Calculated properties

Compound, Symmetry, System, Theory, Remark, Result, lab value
CdCl2 (cadmium chloride), -, "2D sheet, isotropic in-plane strain of -0.8%", DFT (PBEsol), -, lowest zone-center optical phonon frequency (negative if imaginary) 125.3 cm^-1, -
TlI (thallium iodide), "Fm-3m, No. 225", -, DFT (PBE), -, G_Hill 6.01 GPa; VRH-averaged elastic modulus E 15.75 GPa; elastic tensor component C11 32.67 GPa; elastic tensor component C12 4.36 GPa; elastic tensor component C44 3.10 GPa, -
ordered HfSn0.5Si0.5O4, "I-4m2, No. 119", (100) plane strained biaxially by +2%, HSE06@PBE, -, calculated band-gap energy 4.61 eV, -
Co2Zn2Nb2O9 (cobalt zinc niobium oxide), "P-3c1, No. 165", -, PBE+U, -, net magnetization 0.40 μB per atom, -
delta-Pd2Al3, -, -, DFT (PBEsol), -, density ρ 6.183 g/cm^3; mean nearest-neighbor separation 2.532 Å; unit-cell edge length a 4.200 Å; lattice parameter c 5.164 Å; Al-site bond distance averaged over the first neighbor shell 2.743 Å, "density = 6.132 g/cm³ (X-ray), a = 4.227, c = 5.167 Å"
half-Heusler YNiBi, -, -, BLYP, -, lowest zone-center optical phonon frequency (negative if imaginary) 135.6 cm^-1, -
ordered In0.25Ga0.25Al0.5N, "P-42m, No. 111", uniaxially strained by +1.6% along [001], HSE06@PBE, -, calculated lowest direct band-gap energy E_dir 3.056 eV, -
B2NP, "P3m1, No. 156", -, HSE06 hybrid DFT, -, calculated lowest direct band-gap energy E_dir 1.802 eV, -
WRe3S4Te4, P3m1, -, DFT (PBE), doubtful: it includes the strain energy of another functional's geometry, formation enthalpy -0.08 eV per atom, -
Fe-Co compound FeCo9, "P-6m2, No. 187", at a pressure of 1.5 GPa, MACE-MPA-0 (machine-learned potential), -, mean atomic volume 10.9 Å^3/atom, -
ordered Ba0.5Sr0.5TiO3, "Pmm2, No. 25", (100) plane strained biaxially by +0.5%, rigid-ion Morse (force field), doubtful, strain energy 0.413 meV/atom; mean in-plane normal stress in the tension-positive convention 1.089 GPa, -
GeIn3SbSe7, "P3m1, No. 156", in the unit cell of GeBi3SbSe7, rVV10, -, mean nearest-neighbor separation 2.830 Å; average distance from the In site to its 6 nearest neighbors 2.907 Å, -
α-tin, -, -, SevenNet-l3i5 (machine-learned potential), -, bulk elastic modulus 27 GPa, bulk modulus = 42.6 GPa (α (diamond cubic))
Ca2SrP2O8, "R-3m, No. 166", uniaxially strained by +1.2% along [0001], r2SCAN+rVV10, -, mean atomic volume 11.7 Å^3/atom, -
SrSi2, Pnma, -, DFT (PBEsol), -, average electron effective mass 0.34 m_0, -
HfWTi2O8 (hafnium tungsten titanium oxide), "Pm, No. 6", -, SevenNet-0 (machine-learned potential), -, lowest zone-center optical phonon frequency (negative if imaginary) -153.3 cm^-1, -
Pd-Ag-Cu-Sn compound PdAg2Cu3Sn2, "Pm, No. 6", uniaxially strained by -0.8% along [100], DFT-LDA, -, DOS within ~0.2 eV of E_F 0.297 states/eV per atom; tension-positive uniaxial stress -0.719 GPa, -
ordered MnS0.5Se0.5, "P3m1, No. 156", (10-10) plane strained biaxially by +1.6%, DFT (PBE), not the ground state, mean atomic volume 24.9 Å^3/atom, -
TiNi2In, Fm-3m, -0.75% biaxial strain in the (001) plane, DFT-LDA, -, DOS within ~0.2 eV of E_F 0.836 states/eV per atom; mean carrier speed at the Fermi energy 2.797 10⁵ m/s; strain energy 0.478 meV/atom; mean in-plane normal stress in the tension-positive convention -0.974 GPa, -
PdAuAgIn, F-43m, -, DFT-LDA, -, mean atomic volume 16.5 Å^3/atom, -
Sb2Se2Te, -, "sheet, +1.5% biaxial strain in its plane", rev-vdW-DF2, -, lowest zone-center optical phonon frequency (negative if imaginary) 45.35 cm^-1, -
ordered Ga0.75Al0.25P0.5As0.5, "Amm2, No. 38", uniaxially strained by +1.2% along [010], HSE06@PBE, -, calculated band-gap energy 1.72 eV, -
ordered AlP0.5As0.5, "R3m, No. 160", "under biaxial strain of +2.4% in the (0001) plane, other dimensions fixed", HSE06@PBE, -, calculated lowest direct band-gap energy E_dir 2.518 eV, -
SnSi2O6, "C222, No. 21", -, DFT-LDA, -, calculated lowest direct band-gap energy E_dir 3.022 eV, -